1. Rb2ThPbS4 (No. 10), substitutional tin impurity at the lead site (Sn_Pb), 1 of 4 replaced: PBEsol0 calculated widest gap near the Fermi level 2.976 eV, calculated gap between filled and empty levels 2.976 eV
2. HfPtS2Se2 (No. 164): MS0 calculated widest gap near the Fermi level 0.586 eV, calculated gap between filled and empty levels 0.586 eV
3. columbite titanium dioxide, substitutional iron impurity at the titanium site (Fe_Ti), 1 of 8 replaced: evGW0@r2SCAN calculated widest gap near the Fermi level 1.621 eV, calculated gap between filled and empty levels 1.621 eV; vs experimental value: TiO2 (Pbcn): band gap = 3.18 eV (powder, nanostructure, valence-loss EELS and UV-VIS diffuse reflectance)
4. ZrTeS4, Nb substituting for Te in a sheet, 1 in 6: HSEsol (remark: doubtful) calculated widest gap near the Fermi level 1.031 eV, calculated gap between filled and empty levels 1.031 eV
5. Na2TlPO4 (No. 121), substitutional fluorine impurity at the oxygen site (F_O), 1 of 16 replaced: DFT (PBEsol) calculated widest gap near the Fermi level 3.031 eV, calculated gap between filled and empty levels 0.000 eV
6. orthorhombic copper germanate, substitutional antimony impurity at the copper site (Sb_Cu), 1 of 8 replaced: HSE06+D3(BJ) (remark: not the ground state) calculated widest gap near the Fermi level 2.310 eV, calculated gap between filled and empty levels 0.195 eV, net spin moment of the cell 6 μB, largest spin moment on one atom 0.789 μB; vs experimental value: undoped CuGeO3 (Pmma): optical gap = 3.5 eV (roughly, at an unstated temperature, from the absorption edge)
7. WMo3S3Se5 (No. 6): rVV10 calculated widest gap near the Fermi level 0.734 eV, calculated gap between filled and empty levels 0.734 eV
8. NaFeSe2O8 (No. 12), substitutional chlorine impurity at the oxygen site (Cl_O) (site 3 of 3), 1 of 24 replaced: DSH (remark: doubtful) calculated widest gap near the Fermi level 2.734 eV